Benchmark for LiErS2 (R-3m)

Lattice constant a
- calculated, DFT-PBEsol: 3.855 Å
- lab: 3.875 Å (α-NaFeO2 type, X-ray diffraction)
- lab: 3.881 Å

Lattice constant c
- calculated, DFT-PBEsol: 17.91 Å
- lab: 18.63 Å (α-NaFeO2 type, X-ray diffraction)
- lab: 18.65 Å